Computed values

compound, symmetry, case, theory, remark, result, experiment
ordered In0.4Ga0.6As, Imm2, -, LAK, -, formation energy -0.46 eV per atom, -
YLuAl2O6, P-3m1, "+2% uniaxial strain along [1-100], other dimensions held", DD-r2SCANH, -, calculated band gap 6.39 eV, -
InNiGaF6, P312, -, AM05, -, net magnetic moment 0.22 μB per atom, -
ordered Ga0.5Al0.5P, P3m1, "+2% biaxial strain in the (0001) plane, other dimensions held", GLLB-SC, -, mean electron effective mass 0.17 electron masses, -
Lu2In2SeS5, Cm, -, PET-OMat-S+D3(BJ) (machine-learned potential), -, shear modulus (Hill average) 19.57 GPa; Young's modulus (Hill average) 50.35 GPa; Poisson's ratio (Hill average) 0.286, -
carbon dioxide (CO2), Pnma, at 2 GPa, HSE06+D3, -, volume 12.9 Å³ per atom, "CO2 (Pa-3) at ambient pressure: volume = 14.82 Å³/atom (150 K, diffraction)"
Ti3STe5, P3m1, -, LDA, -, density of states within about 0.2 eV of the Fermi level 0.489 states/eV per atom, -
LaYRh2In4, C2/m, at 1.5 GPa, PBEsol, -, density of states within about 0.4 eV of the Fermi level 0.506 states/eV per atom, -
Mg3Nb6O11, P-3m1, +1.5% biaxial strain in the (10-10) plane, PBEsol, -, "energy relative to the unstrained cell 5.341 meV/atom; mean in-plane stress, positive in tension 5.109 GPa", -
CsCl-type CoFe, -, +0.8% uniaxial strain along [001], rVV10, -, density of states within about 0.2 eV of the Fermi level 0.817 states/eV per atom; mean Fermi velocity 3.670 10⁵ m/s; spin polarisation near the Fermi level -60.93 %; largest spin moment on one atom 2.786 μB; magnetocrystalline anisotropy (positive for an easy axis) 0.012 meV/atom; magnetocrystalline anisotropy per volume (positive for an easy axis) 0.171 MJ/m³, "unstrained Fe0.5Co0.5 (alloy): magnetic anisotropy constant = -0.0068 MJ/m³ (293 K, K1); unstrained CoFe (CuZn type, Pm-3m): ordered moment = 3 μB (for Fe, ordered state)"
WC-type molybdenum mononitride, -, -, r²SCAN, -, elastic Debye temperature 687.3 K, -
BaSrAgAs, F-43m, -, PBEsol, -, lowest optical phonon at the zone centre (negative if imaginary) 72.89 cm⁻¹; onset of strong absorption (10 per μm) 0.566 eV; reflectance at 589 nm 38.27 %; refractive index at 589 nm 3.833; extinction coefficient at 589 nm 1.215; refractive index at 193 nm 0.868, -
lanthanum lutetium oxide (LaLuO3), P3m1, -1.5% uniaxial strain along [11-20], HSE06@PBE, -, calculated band gap 5.92 eV, "unstrained LaLuO3 (perovskite, Pnma): optical gap = 5.6 eV"
MAX-phase V2GaC, -, -2.4% biaxial strain in the (10-10) plane, r²SCAN, -, lattice constant c 12.48 Å; density 6.689 g/cm³; mean distance to the nearest neighbour 2.149 Å; shortest distance from V to its first shell of neighbours 1.987 Å; longest distance from V to its first shell of neighbours 2.020 Å; strain normal to the (10-10) plane 1.549 %, "unstrained V2GaC (MAX phase, P63/mmc): a = 2.93, c = 12.84 Å; unstrained V2GaC (P63/mmc): density = 6.39 g/cm³ (theoretical density from lattice parameters)"
C2N2Te3, Pnma, -, HSE06+D3(BJ), doubtful, hole mass (harmonic mean over directions) 0.744 m_e, -
NdNiBi, F-43m, -, N12, -, density of states within about 0.2 eV of the Fermi level 2.663 states/eV per atom; mean Fermi velocity 0.781 10⁵ m/s; spin polarisation near the Fermi level 79.25 %; largest spin moment on one atom 3.169 μB, -
CaMgGa2Al, I-4m2, -, MACE-MPA-0 (machine-learned potential), -, volume 21.4 Å³ per atom, -
AgSb, Cmcm, -, r²SCAN, -, volume 22.7 Å³ per atom, -
Ir2Si, P-62m, -, PBEsol, -, volume 13.8 Å³ per atom, -
Ba2SrI6, P-62m, -1.6% uniaxial strain along [11-20], PBEsol, -, volume 38.3 Å³ per atom, -
CdGa4P4Se, R3m, -, PBEsol, -, hole mass (harmonic mean over directions) 0.225 m_e, -
Fe2NiRhGe8, Immm, -, SevenNet-l3i5 (machine-learned potential), -, formation energy -0.09 eV per atom, -
ScNi4As2, P42/mnm, -, MACE-MPA-0 (machine-learned potential), -, formation energy -0.59 eV per atom, -
Mn2Co3Pt4Ni3, P2/m, +4.5% biaxial strain in the (001) plane, MACE-MPA-0 (machine-learned potential), -, "energy relative to the unstrained cell 26.71 meV/atom; mean in-plane stress, positive in tension 5.555 GPa", -
wurtzite-stannite Cu2HgGeS4, Pmn21, at 8 GPa, HSE06, -, lattice constant a 7.518 Å; lattice constant b 6.349 Å; lattice constant c 6.176 Å; density 5.955 g/cm³; mean distance to the nearest neighbour 2.237 Å; shortest distance from Ge to its first shell of neighbours 2.189 Å, "Cu2HgGeS4 (Pmn21): a = 7.688, b = 6.556, c = 6.314 Å (X-ray powder diffraction, on the paper's own axes); Cu2HgGeS4 (high-temperature orthorhombic, Pmn21) at ambient pressure: density = 5.5185 g/cm³ (calculated from X-ray cell)"
Pt5Al, P4/mmm, -, PET-OMat-S (machine-learned potential), -, shear modulus (Hill average) 65.37 GPa; Young's modulus (Hill average) 178.5 GPa; elastic constant C11 333.4 GPa; elastic constant C12 135.4 GPa; elastic constant C13 193.6 GPa; elastic constant C33 274.4 GPa, -
Fe3Co3PdNi5, Pmm2, -, r²SCAN, doubtful: it includes the strain energy of another functional's geometry, formation energy -0.08 eV per atom, -
cadmium metaniobate (CdNb2O6), C2/m, -, r²SCAN, -, calculated smallest direct gap 3.814 eV, -
GeNi6Ga, P4/mmm, -, r²SCAN, -, volume 11.1 Å³ per atom, -
CsFeSb, P4/nmm, -, PBEsol, -, net magnetic moment 0.00 μB per atom, -
Ni2Cu4Al9, P-3m1, at 15 GPa, EAM (force field), -, volume 13.8 Å³ per atom, -
Ba2SrZr2PbO9, P-3m1, -, LDA, doubtful: it includes the strain energy of another functional's geometry, formation energy -3.12 eV per atom, -